[rVV10] trigonal Se (P3121), -0.75% uniaxial strain along [1-100] (remark: doubtful: it relaxed to a cell whose proportions differ from the given one's by over 8%; without LO-TO splitting): highest-frequency Γ mode without LO–TO splitting = 193 cm⁻¹; vs measured: unstrained Se (chain-structured selenium, P3121): highest zone-centre phonon = 236 cm⁻¹ (powder, Raman spectroscopy)
[r2SCAN] CGaHfTa (P-3m1, No. 164): electronic density of states near the Fermi level (within about 0.2 eV) = 0.280 states/eV per atom
[PBEsol] Cs4SeTe (R-3m, No. 166): Voigt–Reuss–Hill shear modulus = 4.54 GPa, Hill-averaged Young's modulus = 12.13 GPa, second-order elastic constant C11 = 17.85 GPa, second-order elastic constant C12 = 9.26 GPa, second-order elastic constant C13 = 9.83 GPa
[PBEsol] Co2P2SSe (P2_1, No. 4): V/N = 13.4 Å³/atom
[HSE06] hexagonal CoGeMn: electronic density of states near the Fermi level (within about 0.2 eV) = 0.309 states/eV per atom, degree of spin polarisation around EF = -20.71 %, highest spin magnetic moment among all atomic sites = 3.973 Bohr magnetons; vs measured: ordered moment = 2.4 μB (hexagonal Ni2In-type, for Mn, NMR)
[HSE06] CCrFe2Sn (P4/mmm, No. 123), uniaxial [001] strain of +1.5%: net magnetization = 1.93 Bohr magnetons per atom
[HSE06] AlAs3Ga3P (R3m, No. 160), (11-20) biaxial strain, ε = -2.4%: strain perpendicular to the (11-20) plane = 1.432 %
[HSE06] Cs2InSb (Amm2, No. 38): V/N = 50.1 Å³/atom